Q: What does HSE06 give for BeMg4Se5 (No. 82)?
A: The mean atomic volume is 24.1 Å³ per atom.

Task: estimate the PET-OMat-S (machine-learned potential) result for epsilon-Ti2N (No. 136).
Answer: mean atomic volume 12.4 Å³ per atom
In experiments on it, the volume is 12.37 Å³/atom (diffraction).

Q: What does SG4 give for Cd4HgZnTe6 (No. 156)?
A: The mean atomic volume is 33.2 Å³ per atom.

Task: estimate the HISS result for Sr2Ni2SnSi3 (Cm) (-1.5% uniaxial strain along [100]).
Answer: mean atomic volume 19.3 Å³ per atom

Task: estimate the PBEsol result for La3Mn2O7 (No. 139) (remark: doubtful).
Answer: mean atomic volume 12.3 Å³ per atom

Task: estimate the PBEsol result for SrCuSe2 (No. 63) (biaxially strained by +2.4% in the (001) plane).
Answer: mean atomic volume 26.3 Å³ per atom

Task: estimate the r2SCAN result for ZrScAg8 (C2/m).
Answer: mean atomic volume 18.2 Å³ per atom

Q: What does r2SCAN give for VWCN (No. 156) (uniaxially strained by +1.6% along [1-100])?
A: The mean atomic volume is 9.8 Å³ per atom.

Q: What does PBEsol give for Cr4AgCdSe8 (No. 216)?
A: The mean atomic volume is 21.2 Å³ per atom.

Q: What does rVV10 give for C3H5NTe2 (No. 2)?
A: The mean atomic volume is 15.0 Å³ per atom.

Task: estimate the PET-MAD-S 1.6 (machine-learned potential) result for HfNbTaTiC4 (No. 2) (biaxially strained by -0.8% in the (100) plane).
Answer: mean atomic volume 11.1 Å³ per atom

Task: estimate the r2SCAN result for LaPd3B (No. 221).
Answer: mean atomic volume 16.9 Å³ per atom
Measurements on it find a volume of 15.13 Å³/atom (diffraction).

Q: What does PET-OMat-S (machine-learned potential) give for MgMnRu4Ga2 (No. 123) (external pressure of 2.5 GPa)?
A: The mean atomic volume is 13.7 Å³ per atom.

Q: What does r²SCAN+SOC give for Cs2UO2Cl4 (No. 12)?
A: The mean atomic volume is 29.6 Å³ per atom.
As measured, it has a volume of 29.24 Å³/atom (diffraction).

Task: estimate the PBEsol result for Al3AsSb2 (No. 8).
Answer: mean atomic volume 21.4 Å³ per atom

Q: What does PBEsol give for HfAgZn2 (Fm-3m)?
A: The mean atomic volume is 16.0 Å³ per atom.